{"formula": "rhombohedral Au3PS3", "sg": "R3c", "xc": "r2SCAN", "heat of formation [eV per atom]": -0.12}
{"formula": "rhombohedral Ge3SiC", "sg": "R3m", "case": "ε = -3% along [0001], all other strain components zero", "xc": "PBEsol", "E_strained − E_unstrained [meV per atom]": 12.13, "uniaxial stress (tension positive) [GPa]": -7.407}
{"formula": "orthorhombic NaScF4 (sodium scandium tetrafluoride)", "sg": "Cmmm", "case": "at 1 gigapascals", "xc": "PBEsol", "V/N [Å^3/atom]": 13.6, "experimental value": "NaScF4 (P31) at ambient pressure: volume 12.50 Å³/atom (293 K, diffraction)"}
{"formula": "ScAlO3", "sg": "C2/m", "xc": "SevenNet-0+D3(BJ) (machine-learned potential)", "Hill shear modulus [GPa]": 69.81, "Young's modulus (Voigt–Reuss–Hill average) [GPa]": 181.2, "νH": 0.298, "aggregate compressional wave velocity VP [km s⁻¹]": 8.309, "shear sound speed (polycrystalline) [km s⁻¹]": 4.456, "Debye characteristic temperature from elastic data [K]": 659.6, "experimental value": "ScAlO3 (perovskite, Pnma): shear modulus 140 GPa (isotropic aggregate value), longitudinal speed of sound 10.08 km/s (isotropic aggregate), transverse speed of sound 5.72 km/s (isotropic aggregate value)"}
{"formula": "orthorhombic ordered Cs0.75Rb0.25F", "sg": "Cmmm", "xc": "HSE06@PBE", "theoretical min. direct gap [eV]": 7.226}
{"formula": "monoclinic ordered Sb2Se0.5Te2.5", "sg": "Cm", "xc": "rVV10", "heat of formation [eV per atom]": -0.09}
{"formula": "InGaSTe2", "case": "2D form", "xc": "PET-OMAD-S (machine-learned potential)", "remark": "without LO-TO splitting", "highest phonon wavenumber at q = 0 (without LO–TO splitting) [cm⁻¹]": 266}
{"formula": "2H-indium arsenide", "case": "biaxially strained by +3% in the (0001) plane", "xc": "LDA", "remark": "without LO-TO splitting", "highest phonon wavenumber at q = 0 (without LO–TO splitting) [cm⁻¹]": 207, "experimental value": "InAs (P63mc): highest zone-centre phonon 217.2 cm⁻¹ (nanostructure, 78 K, Raman scattering)"}
{"formula": "Ni (nickel)", "xc": "LDA (VWN)", "electronic DOS in a window of about ±0.2 eV centered on the Fermi energy [states/eV per atom]": 1.771, "⟨vF⟩ [10⁵ m/s]": 2.706, "spin polarization near EF [%]": -79.53, "largest atomic spin magnetic moment [μ_B]": 0.639, "experimental value": "ordered moment 0.62 μB (for Ni, neutron scattering)"}
{"formula": "hexagonal MoCo2", "sg": "P6_3/mmc", "xc": "EAM (force field)", "bulk modulus [GPa]": 174}
{"formula": "WMoTe4", "case": "sheet, +1.2% biaxial strain in its plane", "xc": "PET-MAD-S 1.6 (machine-learned potential)", "E_strained − E_unstrained [meV per atom]": 3.260, "average in-plane stress (tensile positive) [N/m]": 1.181}
{"formula": "hexagonal close-packed zirconium", "xc": "PBEsol", "electronic DOS in a window of about ±0.2 eV centered on the Fermi energy [states/eV per atom]": 1.010, "⟨vF⟩ [10⁵ m/s]": 3.394}
{"formula": "monoclinic InB2N3", "sg": "C2/m", "xc": "LDA", "electronic DOS in a window of about ±0.4 eV centered on the Fermi energy [states/eV per atom]": 0.086}
{"formula": "trigonal PbMgSSe", "sg": "P3m1", "xc": "LDA", "electron band mass [m_0]": 0.41}
{"formula": "trigonal YGaN2", "sg": "P3m1", "xc": "PBEsol", "Hill shear modulus [GPa]": 37.31, "Young's modulus (Voigt–Reuss–Hill average) [GPa]": 102.1, "elastic constant C11 [GPa]": 186.7, "elastic constant C12 [GPa]": 90.47, "elastic constant C13 [GPa]": 105.9}
{"formula": "rhombohedral Ge3Bi2Te6", "sg": "R3m", "case": "(0001) biaxial strain, ε∥ = +1%, ε⊥ = 0", "xc": "LDA", "electronic DOS in a window of about ±0.4 eV centered on the Fermi energy [states/eV per atom]": 0.242, "E_strained − E_unstrained [meV per atom]": 1.814, "average in-plane stress (tensile positive) [GPa]": 1.015}
{"formula": "Ba2AgAuBi2", "sg": "P-6m2", "xc": "LDA", "remark": "without LO-TO splitting", "highest phonon wavenumber at q = 0 (without LO–TO splitting) [cm⁻¹]": 138}
{"formula": "orthorhombic La2YScO6", "sg": "Amm2", "xc": "r2SCAN", "remark": "doubtful: it includes the strain energy of another functional's geometry", "heat of formation [eV per atom]": -3.78}
{"formula": "Ge9Si", "sg": "R3m", "xc": "PET-OMAD-S (machine-learned potential)", "remark": "without LO-TO splitting", "highest phonon wavenumber at q = 0 (without LO–TO splitting) [cm⁻¹]": 379}
{"formula": "trigonal HfSn3S2Se6", "sg": "P3m1", "xc": "SevenNet-l3i5+D3(BJ) (machine-learned potential)", "V/N [Å^3/atom]": 24.9}
{"formula": "MgGeV2O8", "sg": "Amm2", "xc": "PBEsol", "remark": "doubtful", "electron band mass [m_0]": 1.40}
{"formula": "alpha-tin monoxide", "xc": "SCAN", "theoretical min. direct gap [eV]": 2.261, "experimental value": "smallest direct gap 2.5 eV"}
{"formula": "In5GaAsBi5", "sg": "Pmm2", "xc": "PBE+D3(BJ)", "remark": "doubtful: the average over energy may be far from the value at the Fermi level itself, and can even change the other way", "electronic DOS in a window of about ±0.4 eV centered on the Fermi energy [states/eV per atom]": 0.334}
{"formula": "Hf3SnO8", "sg": "Amm2", "case": "+2.4% biaxial strain in the (001) plane", "xc": "LDA", "a-axis length [Å]": 3.600, "cell length b [Å]": 7.273, "cell length c [Å]": 10.19, "crystallographic density Dx [g/cm^3]": 9.736, "average nearest-neighbor distance [Å]": 2.056, "minimum first-shell distance around Sn [Å]": 2.052}
{"formula": "orthorhombic TiTa3C4", "sg": "Pmmm", "case": "keeping the ZrTa3C4 lattice", "xc": "LDA", "remark": "doubtful: the k-mesh, or the interpolation on it, may be too coarse", "electronic density of states at the Fermi level N(EF) [states/eV per atom]": 0.387}
{"formula": "rhombohedral In2Ga2P3As", "sg": "R3m", "case": "uniaxial strain ε = -3% along [0001]", "xc": "r2SCAN", "electron band mass [m_0]": 0.18}
{"formula": "rhombohedral Fe2O3 (ferric oxide)", "sg": "R-3c", "case": "biaxially strained by +2% in the (0001) plane", "xc": "PBEsol", "lattice strain Δd/d0 of the (0001) planes [%]": -2.354}
{"formula": "NaLiTaNbO6", "sg": "C2", "case": "+2% biaxial strain in the (100) plane", "xc": "GLLB-SC", "remark": "doubtful", "harmonic average of the effective mass of holes over crystal directions [m_0]": 4.198}
{"formula": "hexagonal ScV2N2Cl", "sg": "P-6m2", "xc": "LDA", "remark": "doubtful: it includes the strain energy of another functional's geometry", "heat of formation [eV per atom]": -1.42}
{"formula": "Sr2ScNbO6", "sg": "C2/c", "xc": "vdW-DF-cx", "remark": "doubtful", "harmonic average of the effective mass of holes over crystal directions [m_0]": 1.930}
{"formula": "monoclinic PdNi3Ge4", "sg": "Pm", "xc": "PW91", "remark": "doubtful: it includes the strain energy of another functional's geometry", "heat of formation [eV per atom]": -0.31}
{"formula": "monoclinic HfTi3VN5", "sg": "Cm", "case": "biaxially strained by +2% in the (100) plane", "xc": "r2SCAN", "electronic DOS in a window of about ±0.2 eV centered on the Fermi energy [states/eV per atom]": 0.365, "average in-plane stress (tensile positive) [GPa]": 10.41}